{"formula": "Ga3AsSb2", "sg": "P3m1", "xc": "DFT (LDA)", "mean density of states in a window of roughly ±0.2 eV centred on E_F [states/eV per atom]": 0.030}
{"formula": "TaSn3Se8", "sg": "P2/m, #10", "case": "under biaxial strain of +1% in the (010) plane", "xc": "r2SCAN+D3(BJ)", "mean density of states in a window of roughly ±0.4 eV centred on E_F [states/eV per atom]": 0.174, "energy difference ΔE with respect to the unstrained lattice [meV atom⁻¹]": 1.161, "mean biaxial stress (tension positive) [GPa]": 0.759}
{"formula": "Hg2In2O5", "case": "sheet", "xc": "DFT (PBEsol)", "ionization potential (IP) [eV]": 7.41}
{"formula": "Hf3ZrS8", "sg": "Pmm2, #25", "xc": "DFT (PBE)", "ρ_calc [g/cc]": 5.950, "mean distance to the closest neighbouring atom [Å]": 2.531, "length of lattice vector a [Å]": 4.388, "lattice constant b [Å]": 8.761, "c [Å]": 6.411, "average nearest-neighbor distance at the 2-coordinate S site [Å]": 2.535}
{"formula": "ScAlAs2", "sg": "P4/mmm, #123", "xc": "r2SCAN+rVV10", "Fermi velocity averaged over the Fermi surface [10⁵ m/s]": 6.464}
{"formula": "LaTaO4", "sg": "P-4m2, #115", "experiment": "LaTaO4 (Cmc21): volume 13.70 Å³/atom (diffraction)", "xc": "DFT (PBE)", "volume per atom [Å3/atom]": 12.8}
{"formula": "MgZn3S4", "sg": "P3m1", "xc": "PET-MAD-S 1.6 (machine-learned potential)", "volume per atom [Å3/atom]": 20.4}
{"formula": "La2FeAlO6", "sg": "Fm-3m", "xc": "DFT (PBEsol)", "remark": "doubtful: the run may have ended in a false, metastable or unconverged electronic or spin state", "theoretical E_g [eV]": 0.32}
{"formula": "Cu2NF", "sg": "P-4m2", "case": "at 5 GPa", "xc": "SCAN", "mean density of states in a window of roughly ±0.2 eV centred on E_F [states/eV per atom]": 0.301, "Fermi velocity averaged over the Fermi surface [10⁵ m/s]": 3.706}
{"formula": "WMoO6", "sg": "P21/m, #11", "case": "under biaxial strain of +1% in the (001) plane", "xc": "HSE06@PBE", "theoretical E_g [eV]": 1.76}
{"formula": "Cd2SeTe", "sg": "R3m, #160", "case": "under biaxial strain of -2.4% in the (0001) plane", "xc": "bond-order (force field)", "volume per atom [Å3/atom]": 29.8}
{"formula": "Tl3AsSe2S", "sg": "Cm, #8", "case": "uniaxially strained by -0.8% along [001]", "xc": "PBE0@PBE", "theoretical E_g (direct) [eV]": 2.115}
{"formula": "MgZnO2", "sg": "P3m1, #156", "case": "uniaxial strain ∥ [0001]: +1.5%, transverse dimensions constant", "xc": "PBE+D3", "hole effective mass (harmonic mean over directions) [m₀]": 1.031}
{"formula": "InGaAlP3", "sg": "Cm, #8", "case": "under biaxial strain of +1.5% in the (100) plane", "xc": "HSE06@PBE", "theoretical E_g [eV]": 2.05}
{"formula": "Ag2S", "sg": "Cmcm", "case": "-1.5% biaxial strain in the (001) plane", "xc": "MACE-MPA-0 (machine-learned potential)", "remark": "doubtful: it relaxed to a cell whose proportions differ from the given one's by over 8%; without LO-TO splitting", "ω_max(Γ) [cm⁻¹]": 317}
{"formula": "MgCdZn2S4", "sg": "P3m1, #156", "xc": "DFT (PBEsol)", "hole effective mass (harmonic mean over directions) [m₀]": 0.607}
{"formula": "ScBO3", "sg": "R-3c, #167", "case": "using the AlBO3 cell parameters", "xc": "DFT (PBE)", "mean distance to the closest neighbouring atom [Å]": 1.463, "average nearest-neighbor distance at the 6-coordinate Sc site [Å]": 1.970}
{"formula": "Zn2SSe", "sg": "P-4m2, #115", "xc": "Stillinger-Weber (force field)", "relative total energy (Cm phase taken as zero) [meV atom⁻¹]": 1.52}
{"formula": "Bi7AsSe4", "sg": "P3m1, #156", "case": "+3% shear deformation between [1-100] and [0001]", "xc": "PBE+D3(BJ)", "mean density of states in a window of roughly ±0.4 eV centred on E_F [states/eV per atom]": 0.389, "τ [GPa]": 0.481}
{"formula": "Ag2Cu3Al5", "sg": "C2/m, #12", "xc": "DFT (PBEsol)", "mean density of states in a window of roughly ±0.2 eV centred on E_F [states/eV per atom]": 0.216}
{"formula": "Au5Sn", "sg": "R32", "case": "+1.6% biaxial strain in the (10-10) plane", "experiment": "unstrained Au5Sn (R32): band gap 0 eV (a metal, no gap)", "xc": "DFT (LDA)", "theoretical E_g [eV]": 0.00}
{"formula": "CuAu-ordered Ga2PAs", "experiment": "GaP0.5As0.5 (alloy, F-43m): smallest direct gap 2.04 eV (polycrystal, 1e+17 carriers per cm³, 300 K, electroreflectance)", "xc": "HSE06@PBE", "theoretical E_g (direct) [eV]": 2.047}
{"formula": "Hg4SSeTe2", "sg": "P3m1", "case": "+2.4% uniaxial strain along [0001], other dimensions held", "xc": "Stillinger-Weber (force field)", "energy difference ΔE with respect to the unstrained lattice [meV atom⁻¹]": 4.124, "uniaxial tensile stress (negative in compression) [GPa]": 1.811}
{"formula": "Sr2RuNbO6", "sg": "I4/m", "case": "-1.6% biaxial strain in the (001) plane", "xc": "MACE-MPA-0 (machine-learned potential)", "energy difference ΔE with respect to the unstrained lattice [meV atom⁻¹]": 4.537, "mean biaxial stress (tension positive) [GPa]": -3.607}
{"formula": "Sc3AlN4", "sg": "Cmmm, #65", "case": "uniaxially strained by -1% along [001]", "xc": "hybrid DFT (HSE06)", "theoretical E_g [eV]": 1.27}
{"formula": "TaMo2ReS8", "sg": "P2/m, #10", "case": "P = 3 GPa", "xc": "r2SCAN+D3(BJ)", "volume per atom [Å3/atom]": 17.1}
{"formula": "Ge2SnZrO6", "sg": "Fm-3m, #225", "xc": "r2SCAN+rVV10", "remark": "doubtful", "hole effective mass (harmonic mean over directions) [m₀]": 1.527}
{"formula": "Ga5Al3N8", "sg": "Cm", "case": "Cm order with 50% unlike pairs", "xc": "DFT (PBEsol)", "remark": "doubtful: it includes the strain energy of another functional's geometry", "relative energy vs. P3m1 ordering [meV atom⁻¹]": -3.074}
{"formula": "GaAlNP", "sg": "R3m, #160", "case": "P = 6 GPa", "xc": "DFT (PBE)", "volume per atom [Å3/atom]": 15.1}
{"formula": "ZrHfO4", "sg": "P-4m2, #115", "case": "under biaxial strain of +1% in the (001) plane", "xc": "GLLB-SC", "theoretical E_g (direct) [eV]": 7.261}
{"formula": "InGaAsSb", "sg": "Pm", "xc": "DFT (PBEsol)", "average nearest-neighbor distance at the 4-coordinate As site [Å]": 2.585}
{"formula": "A-type La2O3", "case": "uniaxially strained by +1% along [11-20]", "experiment": "La2O3 (C-form, Ia-3): optical gap 5.6 eV (film, onset of strong absorption, UV absorption edge)", "xc": "HSE06@PBE", "theoretical E_g (direct) [eV]": 5.824}